First-principles data

[DFT (PBEsol)] As1 Mn1 Rh1 in P-62m, hexagonal, parallel spins: volume per atom = 14.1 Å³/atom [lab value: As1 Mn1 Rh1 (P-62m): volume = 15.02 Å³/atom (diffraction)]
[DFT (PBEsol)] Mn1 Ni1 Zr8 in C2/m, monoclinic, +1.5% uniaxial strain parallel to [010]: volume per atom = 19.7 Å³/atom
[DFT (r2SCAN)] Cl6 K1 Na2 Y1 in R3, rhombohedral, +1.5% biaxial strain parallel to (0001): volume per atom = 28.4 Å³/atom
[EAM (force field)] FeNi5 in Cmmm: volume per atom = 11.0 Å³/atom
[DFT (r2SCAN)] Al3 Cu4 in I4/mmm, tetragonal, +1% uniaxial strain parallel to [001]: volume per atom = 12.8 Å³/atom
[PET-OMat-S (machine-learned potential)] Al2 C2 Fe1 V3 in P3m1, trigonal, -2% biaxial strain parallel to (0001): volume per atom = 11.4 Å³/atom
[rev-vdW-DF2] Pt4 S3 Se7 Sn1 in P3m1, trigonal: volume per atom = 20.9 Å³/atom
[SevenNet-l3i5 (machine-learned potential)] Hg1 K2 Se4 Sn1 in I-42m, tetragonal: volume per atom = 30.4 Å³/atom [lab value: volume = 28.27 Å³/atom (diffraction)]
[rVV10] C18H10Te4 in P-1, triclinic, under 3 GPa: volume per atom = 11.3 Å³/atom
[r2SCAN+rVV10] Cr2 Mo1 Se4 Te2 in P3m1, trigonal, under 1.5 GPa (remark: not the ground state; doubtful): volume per atom = 20.9 Å³/atom
[DFT (r2SCAN)] Al1 La1 Se1 Te1 in Pm, monoclinic, -1.5% uniaxial strain parallel to [010]: volume per atom = 27.4 Å³/atom
[rVV10] C8H8BrNSe2 in P2_1, monoclinic: volume per atom = 12.7 Å³/atom
[HISS] Pb3STe2 in P-3m1: volume per atom = 31.4 Å³/atom
[PET-OMat-S+D3(BJ) (machine-learned potential)] C2H8MgN2O4Te2 in P2_1/c, monoclinic, under 8 GPa: volume per atom = 10.0 Å³/atom
[HISS] Al1 Au1 in P2_1/m, monoclinic, +0.5% uniaxial strain parallel to [001]: volume per atom = 16.9 Å³/atom
[DFT (PBEsol)] Cs2Pt4SeS5 in Cm: volume per atom = 25.7 Å³/atom
[r2SCAN+rVV10] Mo1 Se2 Ta2 Te4 in P3m1, trigonal: volume per atom = 25.9 Å³/atom
[DFT (r2SCAN)] Ag2 Hf1 S2 Se1 in C2/m, monoclinic, +1% uniaxial strain parallel to [010]: volume per atom = 22.8 Å³/atom
[DFT (PBEsol)] 27H-SiC, +0.5% biaxial strain parallel to (0001): volume per atom = 10.4 Å³/atom [lab value: unstrained SiC (27-layer polytype, R3m): volume = 10.34 Å³/atom (diffraction)]
[PET-MAD-S 1.6 (machine-learned potential)] Ga6 Zr5 in Cmmm, orthorhombic: volume per atom = 18.9 Å³/atom
[hybrid DFT (HSE06)] Br2 I2 K2 Te1 in Amm2, orthorhombic: volume per atom = 42.4 Å³/atom
[MACE-MPA-0 (machine-learned potential)] Ag2 Ca2 Mn1 Ni7 in Pm, monoclinic: volume per atom = 14.7 Å³/atom
[PET-OMat-S (machine-learned potential)] Au1 In1 Sr1 in Pnma, orthorhombic, +2.25% biaxial strain parallel to (001): volume per atom = 27.4 Å³/atom
[DFT (PBEsol)] Ti5MoCo4 in P4/mmm, +0.75% biaxial strain in the (001) plane: volume per atom = 13.3 Å³/atom
[PET-MAD-S 1.6 (machine-learned potential)] Ti5Pt in Cmmm, +2% uniaxial strain along [010]: volume per atom = 16.7 Å³/atom
[PET-OMat-S+D3(BJ) (machine-learned potential)] C16H12N8O2 in P-1: volume per atom = 9.7 Å³/atom
[hybrid DFT (HSE06)] Ge2 Ni4 Si2 Zr3 in Immm, orthorhombic, +2% biaxial strain parallel to (010): volume per atom = 14.8 Å³/atom
[DFT (PBEsol)] Sc4SiPS2 in F222: volume per atom = 18.0 Å³/atom
[DFT (r2SCAN)] Co1 Si2 V5 in P-4m2, tetragonal: volume per atom = 12.3 Å³/atom
[optB88-vdW] Ba2ZnAl in Imm2, -2.25% biaxial strain in the (100) plane: volume per atom = 32.3 Å³/atom
[DFT (PBEsol)] Au1 Se1 Tl1 in Cmcm, orthorhombic: volume per atom = 27.8 Å³/atom
[DFT (PBEsol)] Sn1 Zr3 in P6_3/mmc, hexagonal: volume per atom = 21.5 Å³/atom [lab value: Sn1 Zr3 (Pm-3n): volume = 22.31 Å³/atom (diffraction)]